crystal  symmetry  system  theory  remark  result  expt.
Al2Ti2Se4S3  No. 164  -  vdW-DF3-opt2  -  formation energy -1.14 eV per atom  -
(1 0 1) SrRh2Bi2 surface  No. 129  -  r2SCAN+rVV10  -  surface energy 0.93 J/m²  -
Cs2I  P42/mnm  -  DFT (r2SCAN)  -  density 2.70 g/cm³; energy above competing phases 67 meV/atom; cohesive energy 1.99 eV/atom; states at Fermi level 0.42 per eV per atom  -
MgCdBe2S4  No. 4  -  DFT (r2SCAN)  -  volume 18.6 Å³ per atom  -
Mg3Ag5  No. 10  -  DFT (r2SCAN)  -  net magnetic moment 0.00 μB per atom  -
Rh4Pt2Be5  I4mm  -  DFT (LDA)  -  density 11.94 g/cm³; states at Fermi level 0.56 per eV per atom  -
(1 1 2) BaLa24As23 surface  No. 139  -  r2SCAN+rVV10  perhaps lowered by a distortion  surface energy 0.83 J/m²  -
AlSiCN  P3m1  -  DFT (r2SCAN)  -  formation energy -0.93 eV per atom  -
HfTe5  No. 63  -  optB86b-vdW  -  volume 33.2 Å³ per atom  volume = 32.95 Å³/atom (diffraction)
Rb3Er2SbS6  No. 12  -  DFT (r2SCAN)  -  volume 27.0 Å³ per atom  -
LaThCN  No. 129  -  DFT (r2SCAN)  -  formation energy -0.96 eV per atom  -
NaLi5Ga8Sb2Te12  No. 1  -  DFT (r2SCAN)  -  computed band gap 1.56 eV  -
(02-21) TiSi2N4 surface  No. 148  -  DFT (r2SCAN)  -  surface energy 2.25 J/m²  -
Ca4Pt3TiO12  R-3  -  DFT (r2SCAN)  -  density 6.50 g/cm³; energy above competing phases 85 meV/atom; cohesive energy 5.33 eV/atom  -
Ca2NiF6  No. 147  -  r2SCAN+U+rVV10  -  bulk modulus 105 GPa  -
Sn3Ta7O20  No. 9  -  DFT (r2SCAN)  -  computed band gap 0.00 eV  -
HfSnSe3  No. 62  interstitial H atom (H(i))  the study of a defect (r2SCAN+rVV10, against HSE06's band edges)  -  defect's formation energy in mid-gap, under the growth that favours it 1.53 eV  -
LiPt3  I4/mmm  -  DFT (r2SCAN)  -  bulk modulus 199 GPa  -
CoSn  No. 194  -  DFT (r2SCAN)  -  volume 17.3 Å³ per atom  -
NaCu3Ti4O12  P-1  -  DFT (r2SCAN)  the magnetic order is undecided  largest atomic moment 0.84 μB; magnetisation 0.22 T; size of the spin polarisation at Fermi level 100 %; lead of parallel spins over the best other order 2 meV per magnetic atom  -
Ta2Be17  R-3m  -  DFT (r2SCAN)  -  net magnetic moment 0.00 μB per atom  -
ScTiRh2SbTe  No. 115  -  DFT (r2SCAN)  -  shear modulus 56 GPa; Young's modulus 147 GPa  -
Li3SiTe3  No. 162  -  r2SCAN+rVV10  -  density 3.72 g/cm³; energy above competing phases 125 meV/atom; cohesive energy 3.13 eV/atom  -
tetragonal perovskite PbTiO3  -  -  hybrid DFT (HSE06)  -  computed least direct gap 3.98 eV; computed band gap with spin-orbit coupling 3.04 eV  -